Computed values

crystal & space group & system & experimental value & functional & remark & result \\
\hline
ordered ThPSe0.5S0.5 & No. 11 & - & - & DFT-LDA & - & D(E) averaged from about 0.4 eV below to about 0.4 eV above E_F 0.266 states/eV per atom \\
FeCoSn2 & P6/mmm & - & - & GGA-PBEsol & - & D(E) averaged from about 0.4 eV below to about 0.4 eV above E_F 0.875 states/eV per atom; spin polarization P close to the Fermi level -16.40 %; maximum site-projected spin moment 1.800 μ_B \\
indium lithium oxide In3Li5O4 & No. 8 & - & - & r2SCAN meta-GGA & doubtful & D(E) averaged from about 0.4 eV below to about 0.4 eV above E_F 0.094 states/eV per atom \\
Fe-Co-Pt-Ni compound Fe3CoPt3Ni5 & No. 25 & - & - & RPBE & - & D(E) averaged from about 0.4 eV below to about 0.4 eV above E_F 0.806 states/eV per atom; spin polarization P close to the Fermi level -54.57 %; maximum site-projected spin moment 3.100 μ_B \\
ordered WGe0.5Si0.5O4 & No. 47 & - & - & PW91 & - & D(E) averaged from about 0.4 eV below to about 0.4 eV above E_F 0.325 states/eV per atom \\
titanium molybdenum sulfide Ti3MoS8 & No. 187 & +2.4% uniaxial strain along [11-20], other dimensions held & - & PBE+D3(BJ) & doubtful & D(E) averaged from about 0.4 eV below to about 0.4 eV above E_F 0.281 states/eV per atom \\
RuCoIr2Si8 & P2/m & at 2.5 GPa & - & GGA-PBE & - & D(E) averaged from about 0.4 eV below to about 0.4 eV above E_F 0.427 states/eV per atom \\
ThCr2Si2-type BaCo2As2 & - & no spin & - & LAK & doubtful & D(E) averaged from about 0.4 eV below to about 0.4 eV above E_F 0.738 states/eV per atom \\
ordered Zr0.5Ti0.5N & No. 12 & - & - & DFT-LDA & - & D(E) averaged from about 0.4 eV below to about 0.4 eV above E_F 0.395 states/eV per atom \\
InB5N2Sb4 & No. 156 & - & - & WC & - & D(E) averaged from about 0.4 eV below to about 0.4 eV above E_F 0.137 states/eV per atom \\
titanium platinum nickel silicide Ti2PtNiSi2 & No. 31 & +1.5% biaxial strain in the (010) plane & - & rev-vdW-DF2 & - & D(E) averaged from about 0.4 eV below to about 0.4 eV above E_F 0.509 states/eV per atom \\
Hg4TeO7 & No. 216 & - & - & r2SCAN meta-GGA & - & D(E) averaged from about 0.4 eV below to about 0.4 eV above E_F 0.212 states/eV per atom \\
TaNbW2S8 & Pmm2 & +4.5% biaxial strain in the (010) plane, other dimensions held & - & DFT-LDA & doubtful & D(E) averaged from about 0.4 eV below to about 0.4 eV above E_F 0.402 states/eV per atom \\
Mn-Zn compound MnZn3 & No. 123 & +0.8% biaxial strain in the (001) plane & unstrained MnZn3 (α): ordered moment = 2.5 μB (for Mn, neutron diffraction) & GGA-PBE & - & D(E) averaged from about 0.4 eV below to about 0.4 eV above E_F 0.425 states/eV per atom; maximum site-projected spin moment 2.836 μ_B; strain energy E_s 0.514 meV atom⁻¹; average in-plane stress (tensile positive) 0.940 GPa \\
niobium molybdenum nitride NbMoN2 & No. 156 & on the lattice of HfMoN2 & - & AM05 & - & D(E) averaged from about 0.4 eV below to about 0.4 eV above E_F 0.414 states/eV per atom \\
indium gold oxide InAuO & No. 111 & - & - & r2SCAN meta-GGA & - & D(E) averaged from about 0.4 eV below to about 0.4 eV above E_F 0.184 states/eV per atom \\
HfZr2TiN4 & Fmmm & - & - & DFT-LDA & - & D(E) averaged from about 0.4 eV below to about 0.4 eV above E_F 0.358 states/eV per atom \\
manganese silver nitride Mn3AgN & No. 115 & - & Mn3AgN (Pm-3m): ordered moment = 3.1 μB (powder, for Mn, 4.2 K, neutron diffraction) & r2SCAN meta-GGA & - & D(E) averaged from about 0.4 eV below to about 0.4 eV above E_F 0.472 states/eV per atom; maximum site-projected spin moment 3.675 μ_B \\
hafnium zirconium vanadium nitride HfZr2VN4 & No. 25 & no spin & - & r2SCAN meta-GGA & - & D(E) averaged from about 0.4 eV below to about 0.4 eV above E_F 0.478 states/eV per atom \\
tantalum tungsten titanium carbide Ta4WTi2C7 & No. 8 & -2.4% biaxial strain in the (001) plane & - & LAK & doubtful: the average over energy may be far from the value at the Fermi level itself, and can even change the other way & D(E) averaged from about 0.4 eV below to about 0.4 eV above E_F 0.288 states/eV per atom \\
zinc manganese telluride ZnMnTe2 & No. 47 & - & - & LAK & - & D(E) averaged from about 0.4 eV below to about 0.4 eV above E_F 0.195 states/eV per atom; maximum site-projected spin moment 4.203 μ_B \\
NbW3SSe7 & No. 156 & +1% uniaxial strain along [1-100] & - & PBE+D3(BJ) & - & D(E) averaged from about 0.4 eV below to about 0.4 eV above E_F 0.215 states/eV per atom; strain energy E_s 1.005 meV atom⁻¹; axial stress under uniaxial loading (tensile positive) 1.731 GPa \\
Ti8Al4CN3 & No. 164 & +1% biaxial strain in the (0001) plane & - & r2SCAN meta-GGA & - & D(E) averaged from about 0.4 eV below to about 0.4 eV above E_F 0.427 states/eV per atom; strain energy E_s 2.601 meV atom⁻¹; average in-plane stress (tensile positive) 3.249 GPa \\
ZrTiGe2Si2 & P2 & +0.5% biaxial strain in the (001) plane & - & GGA-PBE & - & D(E) averaged from about 0.4 eV below to about 0.4 eV above E_F 0.380 states/eV per atom; strain energy E_s 0.563 meV atom⁻¹; average in-plane stress (tensile positive) 1.232 GPa \\